First-principles data

| Formula | Space group | System | experiment | Theory | Remark | Result |
|---|---|---|---|---|---|---|
| NbC | P63/mmc | - | NbC (Fm-3m): volume 11.16 Å³/atom (diffraction) | DFT-LDA | - | volume 11.0 Å³/atom |
| LiI | P63mc | - | LiI (Fm-3m): highest zone-centre phonon 144 cm⁻¹ (film, far-infrared transmission) | PET-OMAD-S (machine-learned potential) | without LO-TO splitting | highest zone-center phonon frequency 297 cm-1 |
| zinc-blende ZnS | F-43m | (001) biaxial strain, ε = -2% | - | DFT (PBEsol) | doubtful | strain normal to the (001) plane 2.415 % |
| NiMoRu2 | P-6m2 | - | - | SCAN | - | volume 13.2 Å³/atom |
| MoSTe | F-43m | - | - | DFT-LDA | - | density of states within about 0.4 eV of the Fermi level 0.638 states/eV per atom |
| AlMo3 | Pm-3m | - | - | PET-OMat-S (machine-learned potential) | - | formation energy 0.06 eV/atom |
| ZnCd2S3 | I-4m2 | - | - | PET-OMAD-S+D3(BJ) (machine-learned potential) | - | volume 22.1 Å³/atom |
| Al2GaBN4 | I-42m | - | - | revTPSS | - | formation energy -1.00 eV/atom |
| AuAg2In | P3m1 | - | - | RPBE | - | formation energy 0.00 eV/atom |
| AlGa2P2Sb | Cm | cell parameters taken from Ga2AlP2As | - | DFT (PBEsol) | - | mean distance to the nearest neighbour 2.341 Å; mean distance from the Sb site to its 4 nearest neighbours 2.553 Å |
| Mg3P2 | P-3m1 | - | - | PET-OMat-S (machine-learned potential) | without LO-TO splitting | highest zone-center phonon frequency 331 cm-1 |
| Ba2SeS | P4/mmm | - | - | PET-OMAD-S (machine-learned potential) | - | bulk modulus 40 GPa |